## Au₅Rb₇O₂ [Immm, orthorhombic]
r²SCAN results
volume per atom: 31.4 Å^3/atom
observed: volume 31.53 Å³/atom (diffraction)

## Co₃Mn₂Nb [Cmmm, orthorhombic]
r²SCAN results
volume per atom: 12.8 Å^3/atom

## GaAuLaCa [F4̄3m, cubic]
r²SCAN results
volume per atom: 25.6 Å^3/atom

## Ta3NbMo2 [P4/mmm]
r²SCAN results
volume per atom: 17.1 Å^3/atom

## Ca3Ag2In9 [Immm]
r²SCAN results
volume per atom: 24.9 Å^3/atom

## La₄Ge₂Te [I4̄2d, tetragonal]
r²SCAN results
volume per atom: 30.5 Å^3/atom

## Y5Bi3 [P63/mcm]
r2SCAN+rVV10 results
volume per atom: 28.8 Å^3/atom
observed: Y5Bi3 (Pnma): volume 28.87 Å³/atom (diffraction)

## Ni₁₉Dy₃B₁₀ [C2/m, monoclinic]
r²SCAN results
volume per atom: 10.1 Å^3/atom

## Sr2PtAgZn6 [C2/m]
r²SCAN results
volume per atom: 21.3 Å^3/atom

## LiMnCrTi₃P₆O₂₄ [R3, rhombohedral]
r2SCAN+U results
volume per atom: 12.2 Å^3/atom

## Nb₂ZnEu₃O₉ [P3̄m1, trigonal]
r²SCAN results
volume per atom: 12.8 Å^3/atom

## Al₃MgSr [I4̄m2, tetragonal]
r²SCAN results
volume per atom: 23.6 Å^3/atom

## NbCs₂F₇ [C2/c, monoclinic]
r²SCAN results
volume per atom: 18.7 Å^3/atom

## CuRhNiZr [Pmmm, orthorhombic]
r²SCAN results
volume per atom: 14.0 Å^3/atom

## TlRbAsS₃ [C2/m, monoclinic]
r2SCAN+rVV10 results
volume per atom: 29.5 Å^3/atom

## RhY₄Se₂ [Cmcm, orthorhombic]
r2SCAN+rVV10 results
volume per atom: 25.2 Å^3/atom